Task: estimate the optPBE-vdW result for NiBiSe (Pmn21).
Answer: volume 22 Å³ per atom

Q: What does HSEsol+SOC give for BaPtNiAs2 (I-4m2)?
A: The density of states within about 0.2 eV of the Fermi level is 0.506 states/eV per atom.

Task: estimate the r2SCAN result for La2CuSi3 (P-6m2).
Answer: density 5.486 g/cm³, mean distance to the nearest neighbour 2.660 Å, lattice constant a 4.134 Å, lattice constant c 8.705 Å and mean distance from the Cu site to its 3 nearest neighbours 2.387 Å

Task: estimate the r2SCAN result for Co₂GaAl (P4/mmm, tetragonal).
Answer: formation energy -0.4 eV per atom

Q: What does SCAN+rVV10 give for Sc₂HfInC (P4/mmm, tetragonal)?
A: The density of states within about 0.4 eV of the Fermi level is 0.388 states/eV per atom.

Task: estimate the r2SCAN result for BaSrGa₂Si₂ (Pmm2, orthorhombic).
Answer: volume 25 Å³ per atom

Q: What does BLYP give for Sc₃CoPd₂ (P4/mmm, tetragonal)?
A: The net magnetic moment is 0.1 μB per atom.

Task: estimate the PET-OMAD-S (machine-learned potential) result for Ti2MoAu (P4/mmm).
Answer: formation energy -0.4 eV per atom

Task: estimate the r2SCAN result for Y2BiSbTe6 (Pm).
Answer: volume 33 Å³ per atom

Q: What does PBEsol give for CsK2Au3Bi2 (R-3m) (remark: doubtful)?
A: The static dielectric constant is 20.

Task: estimate the HSE06 result for In₄CN₂O (I4̄2m, tetragonal) (remark: doubtful: it includes the strain energy of another functional's geometry).
Answer: formation energy -0.1 eV per atom

Q: What does r2SCAN give for LaAgMo2O8 (I-4) (at 5 GPa)?
A: The change in volume is -5.275 %.

Q: What does SevenNet-0 (machine-learned potential) give for KSrCO₃F (P6̄m2, hexagonal) (-1% biaxial strain in the (0001) plane)?
A: The volume is 16 Å³ per atom.
Measurements on unstrained KSrCO3F (P-6m2) find a volume of 16.07 Å³/atom (293 K, diffraction).

Q: What does PBEsol give for Cs5AgO2Te (P4/mmm) (remark: doubtful)?
A: The static dielectric constant is 11.

Q: What does r2SCAN+SOC give for WRu₃Al₂ (P4/mmm, tetragonal)?
A: The volume is 14 Å³ per atom.

Task: estimate the PBEsol result for NiAs-type MgS.
Answer: volume 17 Å³ per atom
In the lab, MgS (Fm-3m) shows a volume of 17.61 Å³/atom (diffraction).